| Compound | Space group | Case | Method | Remark | Result | expt. |
|---|---|---|---|---|---|---|
| ZrPtGe | F-43m | at 6 GPa | PBEsol on HSE06 bands + SOC | - | direction-averaged μe at room temperature 69.56 cm²/Vs; μh (300 K, directional average) 187.8 cm²/Vs | - |
| tetragonal SrMgTaPt₂ | I4̄m2 | - | GGA-PBEsol | without LO-TO splitting | highest optical phonon frequency at Γ 306 1/cm | - |
| monoclinic CoInSi | P2₁/m | ε_biax = +2% in the (010) plane | r²SCAN | - | lowest q = 0 optical phonon frequency ν_opt (minus sign if imaginary) 106.2 1/cm | - |
| tetragonal KLiHgTe₂ | I4̄m2 | - | PET-OMAD-S (machine-learned potential) | without LO-TO splitting | highest optical phonon frequency at Γ 269 1/cm | - |
| orthorhombic Cd₂SiO₄ | Pbam | - | HISS | - | atomic volume 10.6 Å³ per atom | - |
| V6Mo3MnCr2 | Cmmm | - | r²SCAN | - | longest Mn bond length in the first coordination shell 2.535 angstrom | - |
| rhombohedral SrB₂PtO₆ | R3̄ | ε_biax = +2% in the (112̄0) plane | GGA-PBEsol | without LO-TO splitting | highest optical phonon frequency at Γ 1257 1/cm | - |
| ScCu4Ga | F-43m | - | GGA-PBEsol | - | atomic volume 13.4 Å³ per atom | - |
| tetragonal PtLi₂Cu₄ | I4/mmm | - | MACE-MPA-0 (machine-learned potential) | - | atomic volume 14.2 Å³ per atom | - |
| LiLa2NbO6 | P21/c | +0.5% biaxial strain in the (001) plane | r²SCAN | - | lowest q = 0 optical phonon frequency ν_opt (minus sign if imaginary) 66.23 1/cm; mean electronic dielectric constant ε∞ 4.577; zero-frequency electronic refractive index (directional average) 2.139 | - |
| trigonal BaLuO₆Br | P312 | fixed BaLuO₆I cell | GGA-PBEsol | - | lowest q = 0 optical phonon frequency ν_opt (minus sign if imaginary) 71.93 1/cm | - |
| rhombohedral Cd₂Zn₃Se₃Te₂ | R3m | biaxially strained by +1% in the (112̄0) plane, cell otherwise fixed | HSE | - | calculated minimum direct band gap 0.847 eV; strain-induced change in total energy 2.047 meV/atom; mean in-plane stress (negative in compression) 1.147 GPa | - |
| orthorhombic BaMgZn₂ | Amm2 | - | r²SCAN | - | atomic volume 27.7 Å³ per atom | - |
| tetragonal K₂MgCdAs₂ | P4̄m2 | - | WC | - | conduction-band effective mass 0.09 m_e | - |
| wolframite-type NiMoO4 | P2/c | +2% biaxial strain in the (010) plane | HSE12s | not the ground state | magnetic moment per atom 0.33 μB per atom | - |
| triclinic Gd₅ScTeO₁₂ | P1 | - | HSE | - | atomic volume 13.8 Å³ per atom | - |
| AlSiP | P3m1 | -3% uniaxial strain along [0001] | LDA | - | calculated minimum direct band gap 1.504 eV | - |
| hexagonal Hf₂AlB₆ | P6/mmm | - | MACE-MPA-0 (machine-learned potential) | - | elastic stiffness coefficient c44 137.3 GPa; VRH Poisson's ratio 0.198; aggregate compressional wave velocity VP 6.492 km/s; vt (polycrystal) 3.984 km/s; Debye temperature from elastic constants 618.1 K | - |
| rhombohedral MoSTe | R3m | - | evGW0@r²SCAN | - | calculated minimum direct band gap 1.866 eV | - |
| triclinic InAu₂AsS₄ | P1 | external pressure of 4 GPa | GGA-PBEsol | doubtful | mean electronic dielectric constant ε∞ 14.89; zero-frequency electronic refractive index (directional average) 3.859 | - |
| 2H-WSe2 | P63/mmc | - | SevenNet-l3i5+D3(BJ) (machine-learned potential) | without LO-TO splitting | highest optical phonon frequency at Γ 311 1/cm | highest zone-centre phonon 310 cm⁻¹ (resonant Raman scattering) |
| orthorhombic ScAsO₄ | Cmmm | - | LAK | - | ΔEf -2.39 eV atom⁻¹ | - |
| monoclinic Sc₂MnNbO₇ | Cm | - | TPSS | - | magnetic moment per atom 0.36 μB per atom | - |
| HfGeTe | P4/nmm | - | PET-OMAD-S (machine-learned potential) | - | elastic stiffness coefficient c44 68.68 GPa; VRH Poisson's ratio 0.257; aggregate compressional wave velocity VP 4.157 km/s; vt (polycrystal) 2.377 km/s; Debye temperature from elastic constants 286.0 K | - |